DFT results

Task: estimate the rev-vdW-DF2 result for monoclinic SOCl2 (P21/c, No. 14) (under 1 GPa).
Answer: computed direct band gap 3.349 eV

Task: estimate the GLLB-SC result for C8H12N4 (P-1).
Answer: computed direct band gap 5.131 eV

Task: estimate the sX-LDA result for tetragonal Tl2TeCl4I2 (I4/m, No. 87).
Answer: computed direct band gap 2.504 eV

Task: estimate the HSE result for LiVPb2O6 (R3).
Answer: computed direct band gap 1.280 eV

Q: What does DD-RSH-CAM give for pyrochlore Ca2Ta2O7 (+1% [110] uniaxial strain, lateral dimensions fixed)?
A: The computed direct band gap is 4.540 eV.

Q: What does rVV10 give for triclinic C6H12S2 (P-1, No. 2)?
A: The computed direct band gap is 2.113 eV.

Task: estimate the r²SCAN result for BaNa2GeSSe3 (P1).
Answer: computed direct band gap 2.110 eV

Q: What does HSE give for CdF2 (Pnma)?
A: The computed direct band gap is 5.030 eV.
As measured, CdF2 (Fm-3m) has a smallest direct gap of 8.4 eV.

Q: What does PBEsol+SOC give for galena (PbS) ((110) plane strained biaxially by +0.5%) (remark: doubtful: the gap is so narrow that the bands may be crossed or inverted)?
A: The computed direct band gap is 0.138 eV.
Measurements on unstrained PbS (rocksalt, Fm-3m) find a smallest direct gap of 0.41 eV (300 K, direct).

Q: What does vdW-DF-C09 give for Ag2ZnSiTe4 (I-4)?
A: The computed direct band gap is 0.587 eV.

Task: estimate the evGW0@r²SCAN result for GeSi5 (C222) (+3% biaxial strain in the (001) plane, other dimensions held).
Answer: computed direct band gap 1.012 eV

Q: What does evGW0@r²SCAN give for hexagonal BTe3O3F15 (P63/m, No. 176) ((0001) plane strained biaxially by +1.5%)?
A: The computed direct band gap is 9.697 eV.

Task: estimate the rev-vdW-DF2 result for triclinic Hf3PtSe8 (P1, No. 1).
Answer: computed direct band gap 0.355 eV

Task: estimate the DD-RSH-CAM result for tetragonal CuAl3As2Te2 (P-4m2, No. 115).
Answer: computed direct band gap 1.736 eV

Task: estimate the GW (G0W0@PBE) result for trigonal AlB5N6 (P3m1, No. 156).
Answer: computed direct band gap 6.274 eV

Task: estimate the rVV10 result for monoclinic C3H9ClPb (P21/m, No. 11) (under 4 GPa).
Answer: computed direct band gap 3.629 eV

Q: What does r²SCAN+rVV10 give for tetragonal Mg2AgAlTe4 (I-42m, No. 121) (-1.5% biaxial strain parallel to (100), zero out-of-plane strain)?
A: The computed direct band gap is 2.404 eV.

Q: What does HSE06+D3 give for monoclinic NaTaI6 (C2/m, No. 12) ((010) plane strained biaxially by +1%)?
A: The computed direct band gap is 1.831 eV, the E_strained − E_unstrained is 0.481 meV/atom and the ⟨σ∥⟩ (tension positive) is 0.208 GPa.

Task: estimate the MN12-SX result for rhombohedral ordered PbSe0.8Te0.2 (R3m, No. 160).
Answer: computed direct band gap 2.032 eV

Task: estimate the HSE result for tetragonal Tl2VSCl5 (I4mm, No. 107) ((001) plane strained biaxially by +3%).
Answer: computed direct band gap 2.040 eV, E_strained − E_unstrained 2.042 meV/atom and ⟨σ∥⟩ (tension positive) 0.433 GPa

Task: estimate the PBEsol+U result for cubic NaSrGeNbO6 (F-43m, No. 216).
Answer: computed direct band gap 3.019 eV

Q: What does LDA give for rock salt SrO (Fm-3m, No. 225)?
A: The computed direct band gap is 3.225 eV.
Measurements on SrO (Fm-3m) find a smallest direct gap of 5.79 eV (NaCl type, single crystal, 2 K, direct gap at X point).

Task: estimate the HSE result for monoclinic RhSnTe (P21/c, No. 14) ((010) plane strained biaxially by +3%).
Answer: computed direct band gap 0.714 eV, E_strained − E_unstrained 23.91 meV/atom and ⟨σ∥⟩ (tension positive) 5.639 GPa

Task: estimate the B1WC result for hexagonal ZnIn2S4 (P-3m1).
Answer: computed direct band gap 1.300 eV
In experiments on ZnIn2S4 (hexagonal, P63mc), the optical gap is 2.44 eV (powder, hydrothermal flower-like particles about 1 um across, approximate value, UV-vis diffuse reflectance).

Task: estimate the DD-r²SCANH result for CsCN (Pmmn).
Answer: computed direct band gap 9.642 eV

Task: estimate the rev-vdW-DF2 result for tetragonal HgI (I4/mmm, No. 139) ((001) plane strained biaxially by -1%).
Answer: computed direct band gap 1.582 eV

Task: estimate the GGA-PBEsol result for CsCa2BiO5 (Immm) (remark: doubtful: two programs disagree under PBEsol).
Answer: computed direct band gap 1.289 eV

Task: estimate the TASK result for monoclinic C6H9N3Te2 (P21, No. 4).
Answer: computed direct band gap 2.074 eV

Task: estimate the r²SCAN result for hexagonal Cd3S2Te (P63mc, No. 186).
Answer: computed direct band gap 0.401 eV

Q: What does HSE give for monoclinic ordered PbSn3Se3.5S0.5 (Cm, No. 8) (+2% biaxial strain parallel to (010), zero out-of-plane strain)?
A: The computed direct band gap is 1.157 eV.

Task: estimate the MVS result for monoclinic CuCdAlTe3 (Cm, No. 8).
Answer: computed direct band gap 1.725 eV

Q: What does HSE give for monoclinic Ga3Al2N3P2 (Cm, No. 8)?
A: The computed direct band gap is 1.091 eV.